orthorhombic CaPdCd2 (Cmcm, No. 63) | DFT (r2SCAN) | theoretical density: 6.94 g/cm^3 | energy above the lowest-energy combination of other phases: -20 meV/atom | E_coh: 2.61 eV atom⁻¹ | density of states at the Fermi level: 0.50 per eV per atom
vuagnatite (CaAlSiO4(OH)) | DFT (r2SCAN) | net magnetic moment μ: 0.0 μB per atom
monoclinic InSn2Cl5 (P2_1/c, No. 14) | DFT (r2SCAN) | V/N: 29 Å3/atom
orthorhombic Y2ScOsC4 (Immm, No. 71) | DFT (r2SCAN) | energy above the lowest-energy combination of other phases: 91 meV/atom | density of states at the Fermi level: 0.32 per eV per atom
tetragonal CsAlTe2 (I4/mcm, No. 140) | r2SCAN+rVV10 | computed Eg: 2.3 eV
monoclinic BaSb2O4 (P2_1/m, No. 11) | DFT (r2SCAN) | E_form: -2.0 eV atom⁻¹
clinopyroxene MgGeO3 | PBE0 | DFT-PBE0 energy gap Eg: 5.33 eV [experiment: MgGeO3 (Pbca): optical gap 5.68 eV (polycrystal, 295 K, diffuse reflectance)]
Li2CdSnS4 (I-42m) | hybrid DFT (HSE06) | computed direct gap Eg^dir: 2.99 eV [experiment: Li2CdSnS4 (Pmn21): band gap 3.26 eV (powder, diffuse reflectance)]
trigonal Li2SnF6 (P-31m, No. 162) | r2SCAN+rVV10 (remark: without LO-TO splitting) | highest optical phonon frequency at Γ: 578 cm^-1
tetragonal NaCa3Cd4 (P4/mmm, No. 123) | DFT-PBEsol | ρph(300 K) along the most conductive axis: 21.91 μΩ·cm | resistivity anisotropy ρ_max/ρ_min: 1.04 | phonon-limited electrical resistivity at 77 K from the Ziman formula: 5.10 μΩ·cm | temperature coefficient of resistivity (TCR) due to electron-phonon scattering at room temperature: 0.34 % per K | electron momentum relaxation time at room temperature (Drude model): 6.7 fs | ħω_p (PBEsol): 5.72 eV
orthorhombic NaLiNiH4 (Pmmm, No. 47) | DFT (r2SCAN) | net magnetic moment μ: 0.0 μB per atom
AcNiSi3 (I4mm) | DFT (r2SCAN) | E_form: -0.6 eV atom⁻¹
CsTlI2 (P4/mmm) | G0W0@r2SCAN (with r2SCAN's spin-orbit coupling added) | computed lowest direct energy gap at the G0W0 level including spin–orbit interaction: 4.25 eV | computed G0W0+SOC direct–fundamental gap difference: 0.37 eV
Pd6Tl2B (Fm-3m) | DFT (r2SCAN) | charge-current spin polarization Pj (majority spin positive): 0.0 %
RbPb(CO3)F (P-6m2) | DFT (r2SCAN) | optical dielectric constant calculated with r2SCAN: 3.03
rhombohedral BaHSI (R3m, No. 160) | r2SCAN+rVV10 | highest piezoelectric coupling k² for thickness-longitudinal vibration: 3.1 % | highest longitudinal piezoelectric charge constant: 11.8 pC/N | maximum longitudinal piezoelectric stress coefficient: 0.20 C m⁻² | largest g33 over all crystal orientations: 198.9 mV m/N | hydrostatic piezoelectric strain constant: 11.0 pC/N | highest piezoelectric charge constant in shear: 19.6 pC/N
tetragonal RaAuH2 (P4/mbm, No. 127) | DFT (r2SCAN) | theoretical density: 9.25 g/cm^3 | energy above the lowest-energy combination of other phases: 69 meV/atom | E_coh: 2.80 eV atom⁻¹ | density of states at the Fermi level: 0.30 per eV per atom
orthorhombic BaGa2Se2S2 (Cccm, No. 66), temperature: 300 | Boltzmann equation in PET-MAD, on a structure that the potential relaxed and DFT didn't | average lattice thermal conductivity at room temperature from the Boltzmann transport equation with a machine-learned potential: 2.43 W m-1 K-1 | MLIP-BTE lattice thermal conductivity κL in the best-conducting direction at room temperature: 3.70 W m-1 K-1 | phonon thermal conductivity κph in the direction where it is lowest, from the Boltzmann equation with an ML potential at room temperature: 1.65 W m-1 K-1 | κL anisotropy (max/min) at room temperature from the phonon BTE with an ML potential: 2.25 | mean phonon thermal conductivity κph at room temperature for isotopically pure material (Boltzmann transport, machine-learned force field): 2.47 W m-1 K-1 | mode-averaged relative phonon linewidth ⟨Γ/ω⟩ (MLFF + BTE, 300 K): 2.2 %
monoclinic CsTlI3 (Cm, No. 8) | r2SCAN+rVV10 | minimum plasma frequency over polarization directions: 0.02 eV | flat-surface solar absorptance: 66 % | plasmonic figure of merit −ε′/ε″ at 633 nm: 0.00 | 633 nm reflectivity: 38 %
cubic Cs2AuSbCl6 (Fm-3m, No. 225) | r2SCAN+rVV10 | electron effective mass m*: 0.28 m₀
trigonal CaMn2Sb2 (P-3m1, No. 164) | DFT (r2SCAN) | net magnetic moment μ: 0.0 μB per atom
orthorhombic K2O2 (Cmce, No. 64) | DFT (r2SCAN) | computed EP at the smallest direct gap: 0.08 eV
tetragonal CsCdIBr2 (P4/mmm, No. 123) | r2SCAN+rVV10 | V/N: 36 Å3/atom
rhombohedral InSeCl (R3m, No. 160) | r2SCAN+rVV10 | theoretical density: 4.77 g/cm^3 | energy above the lowest-energy combination of other phases: 47 meV/atom | E_coh: 3.22 eV atom⁻¹ [experiment: InSeCl (CdCl2 type, R-3m): density 4.52 g/cm³ (experimental density, not X-ray)]